SnHgCu$_{2}$SeS$_{3}$ [Cm] was studied in HSE06, where its calculated band gap E$_{g}$ equals 0.71 eV.
W$_{4}$Mg$_{4}$La$_{5}$NaO$_{24}$ [Cm] was studied in HSE06, where its volume equals 12.7 Å3/atom.
Within r2SCAN, Sn$_{4}$Y$_{5}$ [Cmce] is found to have a modulus of rigidity of 28 GPa and an E-modulus of 73 GPa.
Within r2SCAN, the (221) facet of Be$_{2}$Mo$_{2}$Ta [P4/mbm] is found to have a surface energy per unit area of 3.47 J m⁻².
BaSr(O2)2 [C2/m] was studied in HSE06, where its calculated smallest direct gap equals 4.35 eV.
Within BSE on r2SCAN, InZn$_{2}$PN$_{4}$ [Pmn2$_{1}$] is found to have a N K-edge linear dichroism of 2.12 Mb and a BSE core-exciton binding energy of the first N K-edge peak of -3.0 eV.
The (100) facet of Ga$_{2}$Mg$_{4}$Nd [P4$_{2}$/mnm] was studied in r2SCAN, where its surface energy per unit area equals 1.03 J m⁻².
Within r2SCAN, MgBi$_{3}$O$_{6}$ [R-3] is found to have a magnetic moment of 0.10 μB/atom.
Within HSE06 with spin-orbit coupling where it matters, at 300 K, Bi3ScMo2O12 [C2/c] is found to have a density of states effective mass for electrons m$_{de}$ with the HSE06 hybrid functional of 7.06 m_e.
Within the Boltzmann equation for a metal (on r2SCAN's electron-phonon coupling, with PBEsol's spin-orbit correction), LiIr [P-6m2] is found to have an electron mean free path λ at 300 K (r2SCAN, with any SOC correction) of 7.0 nm, a phonon contribution to the electrical resistivity at 300 K at the r2SCAN level, with any spin-orbit coupling (SOC) correction included of 16.21 μΩ-cm, a r2SCAN square-wire resistivity ρ (w = 8 nm, T = 300 K, any SOC correction included) of 16.2 μΩ-cm, a Drude relaxation time at 300 K (r2SCAN, with any spin-orbit correction) of 9.6 fs, a resistivity anisotropy ρ$_{max}$/ρ$_{min}$ of 98.72 and a phonon-limited electrical resistivity at 300 K in the lowest-resistivity direction of 10.86 μΩ-cm.
W$_{5}$Ta$_{2}$ [I4/mmm] was studied in r2SCAN, where its modulus of rigidity equals 130 GPa and its E-modulus equals 339 GPa.
The (221) facet of La$_{4}$O [Pm-3m] was studied in r2SCAN+rVV10, where its surface energy per unit area equals 0.98 J m⁻².
Within r2SCAN+rVV10, the (010) facet of Au$_{2}$S$_{3}$ [Fdd2] is found to have a surface energy per unit area of 0.18 J m⁻².
In the lab, InYO3 (P63cm) shows a band gap of 3.8 eV (powder, diffuse reflectance edge). Within r2SCANh, InYO$_{3}$ [P6$_{3}$cm] is found to have a calculated band gap E$_{g}$ of 3.44 eV.
InGaTe3 [Cc] was studied in PBEsol, where its bulk elastic modulus equals 25 GPa.
SnHgCu$_{2}$Te$_{4}$ [I-42m] was studied in r2SCAN+rVV10, where its formation energy from the elements equals -0.16 eV atom⁻¹.
Bi2MgTe4 [R-3m] was studied in r2SCAN+rVV10, where its thermal-conductivity-weighted median phonon mean free path at 300 K from r2SCAN BTE calculations equals 17.1 nm and its four-phonon contribution to the total scattering rate of heat-carrying phonons at 300 K (BTE, r2SCAN) equals 9.2 %.
Within vdW-DF-cx, GeSiTe3 [P-31m] is found to have a volume of 28.1 Å3/atom.
Cu$_{2}$CaO$_{2}$ [I4$_{1}$/amd] was studied in r2SCAN, where its density equals 5.07 g/cm³, its formation energy with respect to competing phases equals 71 meV/atom and its cohesion energy equals 4.65 eV atom⁻¹.
Within HSE06, CdGeO3 ilmenite [R-3] is found to have a calculated band gap E$_{g}$ of 3.38 eV.
Within r2SCAN, ThNiSn [F-43m] is found to have a density of 9.63 g/cm³, a formation energy with respect to competing phases of -107 meV/atom and a cohesion energy of 5.35 eV atom⁻¹.
AgGaTeS [I212121] was studied in r2SCAN, where its volume equals 25.7 Å3/atom.
The (112) surface of LiClO4 [Cmcm] was studied in r2SCAN+rVV10, where its valence band maximum below the vacuum level equals 8.27 eV.
Within r2SCAN+rVV10, the (011) facet of Ga$_{2}$SrS$_{4}$ [Cccm] is found to have a valence band maximum below the vacuum level of 6.67 eV.